{"compound": "La5Zn2Sn", "space_group": "I4/mcm", "system": "neutral Sn-on-Zn antisite, 32-atom cell", "method": "HSEsol", "DOS within ~0.4 eV of EF [states/eV per atom]": 0.869}
{"compound": "TiPt₉Pd₂", "space_group": "P4/mmm, No. 123", "system": "neutral titanium on the platinum site (site 1 of 4), 24-atom host supercell", "method": "DFT-HSE06", "DOS within ~0.4 eV of EF [states/eV per atom]": 0.803}
{"compound": "SrLa2SnO6", "space_group": "R-3", "system": "Ba substituting for Sr, 1 in 4", "method": "PBE0", "calculated max. energy gap near EF [eV]": 5.910, "calculated highest occupied to lowest unoccupied eigenvalue gap [eV]": 5.910}
{"compound": "Ta₂WAl(110) surface", "space_group": "P4/mmm, No. 123", "system": "7.0 Å thick layer", "method": "DFT-HSE06", "WF [eV]": 4.97}
{"compound": "cubic BaZrO₃", "method": "optB88-vdW", "calculated max. energy gap near EF [eV]": 3.124, "calculated highest occupied to lowest unoccupied eigenvalue gap [eV]": 3.124, "lab value": "band gap 5.0 eV (perovskite, powder, optical spectroscopy)"}
{"compound": "BaSr₂Zn", "space_group": "C2/m, No. 12", "system": "neutral oxygen in an interstitial position, 32-atom host supercell", "method": "DFT-r2SCAN", "greatest distance moved by any host atom [Å]": 0.339}
{"compound": "MgLaPd2Ge2", "system": "(10-10) film, about 8 Å thick (on the ordered crystal's own axes)", "method": "DFT (LDA)", "WF [eV]": 4.75}
{"compound": "ordered Mg₀.₂₅Cd₀.₁₂₅Zn₀.₆₂₅O", "space_group": "P3m1, No. 156", "system": "neutral zinc interstitial, 48-atom supercell, referenced to the pure elements", "method": "DFT-r2SCAN", "defect formation energy [eV]": 1.36}